DFT results

GGA-PBEsol gives MgMn3S4 (P-4m2) a magnetization M of 0.00 μB/atom.

DFT-LDA gives the manganese nickel phosphide MnNiP (#189) a magnetization M of 0.69 μB/atom.

AM05 predicts that Fe4C (P-43m) has a magnetization M of 1.67 μB/atom.

GGA-PBEsol gives Fe2PtPd3Ni2 intermetallic (#38) a magnetization M of 1.13 μB/atom.

r²SCAN predicts that Cs2CoC2O6 (#43) has a magnetization M of 0.00 μB/atom.

GGA-PBE predicts that the manganese cobalt boride MnCoB2 (#31) has a magnetization M of 0.49 μB/atom. In the lab, Co0.5Mn0.5B (alloy, Pnma) shows a saturation moment per atom of 0.4245 μB (VSM).

AM05 predicts that manganese diboride (#191) (ε_biax = -3.6% in the (11-20) plane, all other strains zero) (remark: not the ground state) has a magnetization M of 0.55 μB/atom. As measured, unstrained MnB2 (AlB2 type, P6/mmm) has a saturation moment per atom of 0.0833 μB (bulk magnetic measurements).

GGA-PBE predicts that the silver nickel antimonide AgNiSb (#33) has a magnetization M of 0.00 μB/atom.

DFT-LDA predicts that potassium chromium trifluoride (#221) (2 GPa) has a magnetization M of 0.80 μB/atom.

r²SCAN gives the cesium rubidium vanadium fluoride CsRbVF7 (#59) a magnetization M of 0.00 μB/atom.

r²SCAN predicts that LiCdMnF6 (C2/c) has a magnetization M of 0.45 μB/atom.

GGA-PBE predicts that SrFePt (Imma) (-1.2% uniaxial strain along [100]) has a magnetization M of 0.90 μB/atom.

AM05 predicts that the copper iron platinum fluoride CuFePt2F12 (#2) (-0.75% [100] uniaxial strain) has a magnetization M of 0.31 μB/atom.

GGA-PBE predicts that HfMn6Ga6 intermetallic (#191) has a magnetization M of 0.58 μB/atom.

GGA-PBE predicts that CrCo10Cu4Sn5 (R-3m) has a magnetization M of 0.23 μB/atom.

DFT-LDA predicts that MnTe (P63/mmc) (+3.38% shear strain between [0001] and [11-20]) has a magnetization M of 0.00 μB/atom.

GGA-PBE predicts that Fe2Co2PtNi3 intermetallic (#25) (-2.4% [100] uniaxial strain) has a magnetization M of 1.41 μB/atom.

PBE+U gives a sheet of MnBi2Te4 a magnetization M of 0.71 μB/atom.

PBEsol+U predicts that the strontium ruthenium niobium oxide Sr2RuNbO6 (#123) has a magnetization M of 0.07 μB/atom.

DFT-LDA gives FeCo3 (Cmmm) (+1.2% biaxial strain in the (001) plane) a magnetization M of 1.40 μB/atom.

LAK gives barium iron niobate (#123) (-1.6% (110) biaxial strain) a magnetization M of 0.48 μB/atom.

GGA-PBE gives Fe3CoPt4 intermetallic (#12) (+1% [001] uniaxial strain) a magnetization M of 1.54 μB/atom.

PBE+U predicts that the manganese gold fluoride MnAu2F8 (#14) has a magnetization M of 0.00 μB/atom.

GGA-PBE predicts that PtCo3SiS2 (#166) (5 GPa) has a magnetization M of 0.34 μB/atom.

GGA-PBEsol gives SrCaFeTaO6 (#216) a magnetization M of 0.45 μB/atom.

DFT-LDA gives RuCo3Ni2 intermetallic (#47) a magnetization M of 0.90 μB/atom.

GGA-PBE predicts that Lu4FeIn6Ga6 intermetallic (#229) has a magnetization M of 0.09 μB/atom.

HSE gives the ruthenium bismuth oxide RuBiO3 (#148) a magnetization M of 0.20 μB/atom.

rev-vdW-DF2 gives Cr2OTeBr2 (#25) a magnetization M of 1.08 μB/atom.

GGA-PBEsol gives the vanadium tin oxide VSn3O8 (#3) a magnetization M of 0.08 μB/atom.

PBE+U predicts that Li3Zn4VO8 (C2/m) has a magnetization M of 0.00 μB/atom.

r²SCAN+rVV10 gives VSnSSe3 (P3m1) a magnetization M of 0.18 μB/atom.